[HSE] Ti2Ir [I4/mmm]: Debye temperature from elastic wave velocities = 463.0 K
[GGA-PBEsol] BaLaScHfO6 [R3]: ΔEf = -3.39 eV per atom
[GGA-PBEsol] rutile stannic oxide, -1% uniaxial strain parallel to [001] (remark: without LO-TO splitting): highest-frequency Γ mode without LO–TO splitting = 735 1/cm; vs experiment: unstrained SnO2 (rutile, P42/mnm): highest zone-centre phonon 779.2 cm⁻¹ (powder, Raman)
[r²SCAN] Nb3VSn2 [Amm2]: mean atomic volume = 18.4 Å³ per atom
[GGA-PBEsol] Ge2Sn2S3Se [Pm]: ΔEf = -0.36 eV per atom
[GGA-PBEsol] CsBiSTe [R3m]: mean atomic volume = 34.3 Å³ per atom
[HSE] Li2ThGeSe2S2 [P2/m]: calculated electronic band gap = 1.40 eV
[GGA-PBEsol] Ca2ScN3 [Immm]: mean atomic volume = 13.4 Å³ per atom
[MGGAC] Mg2CdZnS4 [P-42m]: calculated electronic band gap = 3.53 eV
[AM05] LiCu2VS3Se [Cm]: mean atomic volume = 21.8 Å³ per atom
[EAM (force field)] ordered W2.5Mo0.5Al [P-4m2]: mean atomic volume = 16.7 Å³ per atom
[HSE] TlCdRhCl6 [P312], -0.5% isotropic strain within the (10-10) plane (remark: without LO-TO splitting): highest-frequency Γ mode without LO–TO splitting = 318 1/cm
[GGA-PBEsol] InGa3P2As2 [Amm2]: lowest ω_opt(Γ) (< 0 if imaginary) = 53.92 1/cm
[r²SCAN] sodium lutetium sulfide (NaLuS2) [R-3m], +1.5% isotropic strain within the (0001) plane: lowest ω_opt(Γ) (< 0 if imaginary) = 119.1 1/cm, mean electronic dielectric constant ε∞ = 4.793, mean long-wavelength refractive index = 2.189, birefringence (ne − no) = -0.284
[PET-OMat-S (machine-learned potential)] Nb5RuCN5 [P3m1]: lowest ω_opt(Γ) (< 0 if imaginary) = -140.1 1/cm
[HSE] HfZrGeN [P-6m2]: N(E) within ~0.2 eV of EF = 0.349 states/eV per atom
[LDA] Rb2LuGaCl6 [R-3]: calculated electronic band gap = 3.42 eV
[BLYP] silver aluminum oxide (AgAlO2) [I-42d]: mean atomic volume = 13.5 Å³ per atom; vs experiment: AgAlO2 (P63/mmc): volume 11.09 Å³/atom (diffraction)
[TM] Nb2S3O [Pm] (remark: doubtful: it includes the strain energy of another functional's geometry): ΔEf = -1.45 eV per atom
[AM05] Zr3GeO8 [I-42m], +2.25% shear strain between [001] and [110]: calculated direct band gap = 4.184 eV
[HSE] SiSn [P3m1], +2.4% biaxial strain in the (10-10) plane: calculated electronic band gap = 0.00 eV
[HSE12s] FrRbSe4 [C2/m] (remark: doubtful: it relaxed to a cell whose proportions differ from the given one's by over 8%): N(E) within ~0.4 eV of EF = 0.356 states/eV per atom
[GAM] In6AlAs6Sb [R3m], under 4 GPa: mean atomic volume = 28.5 Å³ per atom
[GGA-PBEsol] Sc2GaAl2N5 [I-4m2], on the lattice of In2GaAl2N5: lowest ω_opt(Γ) (< 0 if imaginary) = 100.3 1/cm, mean electronic dielectric constant ε∞ = 6.043, mean long-wavelength refractive index = 2.458, birefringence (ne − no) = 0.033
[HSE] BaPbSnO4 [Cmcm]: calculated electronic band gap = 3.78 eV
[HSE] Ba6ZrSe5S3 [Fmm2] (remark: doubtful: it includes the strain energy of another functional's geometry): ΔEf = -2.15 eV per atom
[MS-B86bl] half-Heusler ScPdBi: calculated direct band gap = 0.193 eV
[N12] Ag2CrInO4 [C2/m] (remark: not the ground state): max. atomic spin moment ms = 2.747 μ_B
[GGA-PBEsol] titanium aluminide (TiAl) [Cmcm]: N(E) within ~0.4 eV of EF = 0.839 states/eV per atom, highest Γ-point phonon frequency of the simulation cell = 428.0 1/cm
[HSE] NiAs-type scandium monotelluride, +2% isotropic strain within the (11-20) plane (remark: without LO-TO splitting): highest-frequency Γ mode without LO–TO splitting = 209 1/cm
[r²SCAN+D3(BJ)] HfSSe [P3m1]: calculated electronic band gap = 1.04 eV
[GGA-PBEsol] InGa6P4Sb3 [Cm], keeping the InGa6As4Sb3 lattice (remark: without LO-TO splitting): highest-frequency Γ mode without LO–TO splitting = 321 1/cm